Calculated properties

Formula  Symmetry  System  Functional  Remark  Result  experiment
SiGe  P6₃mc  (0001) biaxial strain, ε = -4.5%  GFN1-xTB (tight binding)  -  total energy per atom referenced to zero strain 53.46 meV per atom; direction-averaged in-plane stress σ_ip (positive for tension) -8.707 GPa  -
zinc-blende beryllium monoxide  -  (111) plane strained biaxially by +1.6%, remaining dimensions unchanged  GW (G0W0@PBE)  -  computed minimum direct band gap 9.657 eV  unstrained BeO (wurtzite, P63mc): band gap 10.6 eV
InPS₄  I4̄  -  DFT (PBE)  -  C33 28.26 GPa; C44 15.28 GPa; ν_VRH 0.228; polycrystalline longitudinal sound velocity 3.256 km s⁻¹; polycrystalline shear wave velocity 1.934 km s⁻¹; Θ_D (elastic) 214.7 K  C33 40.56 GPa (Brillouin scattering), C44 22.8 GPa (Brillouin scattering)
MgHfSi₂O₇  C2  (010) biaxial strain, ε = +1.2%  DFT (PBE)  -  volume 11.9 Å3/atom  -
vaesite (nickel disulphide)  -  (001) biaxial strain, ε = +1%  PET-MAD-S 1.6 (machine-learned potential)  -  volume 14.8 Å3/atom  unstrained NiS2 (Pa-3): volume 15.24 Å³/atom (135 K, diffraction)
AlBN2  Amm2  -  rev-vdW-DF2  -  volume 10.6 Å3/atom  -
orthorhombic TiNiSi  Pnma  -1% biaxial strain in the (001) plane  CHGNet 0.3.0 (machine-learned potential)  -  total energy per atom referenced to zero strain 1.104 meV per atom; direction-averaged in-plane stress σ_ip (positive for tension) -1.252 GPa  -
sodium chromium oxide (NaCrO₂)  C2/m  (001) biaxial strain, ε = +3%  revPBE  -  maximum spin magnetic moment on a single atom 2.643 Bohr magnetons  -
InAlP2  P3m1  on the lattice of InGaP2  r2SCAN meta-GGA  -  computed minimum direct band gap 1.629 eV  Al0.5In0.5P (alloy, F-43m): smallest direct gap 2.69 eV (film, 5 K)
NaCrP₂S₇  C2  (001) plane strained biaxially by +2.4%, remaining dimensions unchanged  PBE0  -  computed energy band gap 3.49 eV  -
Sc2AsPO8  I-4m2  -  r2SCAN meta-GGA  -  lattice parameter a 6.679 angstrom; unit-cell parameter c 5.969 angstrom; D_calc 4.039 g/cm^3; mean nearest-neighbour distance 1.705 angstrom; minimum first-shell distance around Sc 2.114 angstrom; maximum first-shell Sc–neighbour separation r_max 2.333 angstrom  -
Sc2InN3  C2/m  +1.5% uniaxial strain along [001]  DFT (PBEsol)  -  computed energy band gap 0.91 eV  -
Pb₂HfNbO₆  P4/mmm  under uniaxial strain of -1% in the [100] direction  SevenNet-0 (machine-learned potential)  -  volume 14.1 Å3/atom  -
calcium carbodiimide (CaCN₂)  R3̄m  (0001) biaxial strain, ε = +0.5%  r2SCAN meta-GGA  -  computed energy band gap 3.94 eV  -
ZrTiSi2  P2/m  -  DFT (PBEsol)  -  volume 15.8 Å3/atom  -
antimony arsenide (SbAs)  Pm3̄m  -  DFT (PBE)  -  enthalpy of formation 0.33 eV atom⁻¹  -
Al₂PAs  P4̄m2  under uniaxial strain of +1% in the [110] direction  GFN1-xTB (tight binding)  -  total energy per atom referenced to zero strain 0.391 meV per atom; uniaxial stress σ (positive in tension) 0.591 GPa  -
Pd3CuSn4  P-3m1  -  r2SCAN meta-GGA  without LO-TO splitting  highest phonon wavenumber at q = 0 (without LO–TO splitting) 205 cm⁻¹  -
hexagonal La2O2S  P-3m1  -  PBE+D3(BJ)  -  volume 19.6 Å3/atom  volume 19.70 Å³/atom (diffraction)
fcc titanium  -  -  DFT-LDA  -  DOS within ~0.2 eV of E_F 1.586 states/eV per atom; average Fermi velocity 3.772 10⁵ m/s  -
TiWO5  Pmn21  -0.8% biaxial strain in the (001) plane  PET-OMat-S (machine-learned potential)  -  volume 13.4 Å3/atom  -
KLiH₂Te₂  Pm  under uniaxial strain of +0.8% in the [001] direction  DFT (PBE)  -  CBM effective mass 0.53 m_e  -
TiGeSiO6  P2  -2% biaxial strain in the (001) plane  DFT (PBEsol)  -  volume 16.4 Å3/atom  -
InGa₂Sb₃  I4̄m2  (100) biaxial strain, ε = -1.2%  r2SCAN meta-GGA  without LO-TO splitting  highest phonon wavenumber at q = 0 (without LO–TO splitting) 221 cm⁻¹  -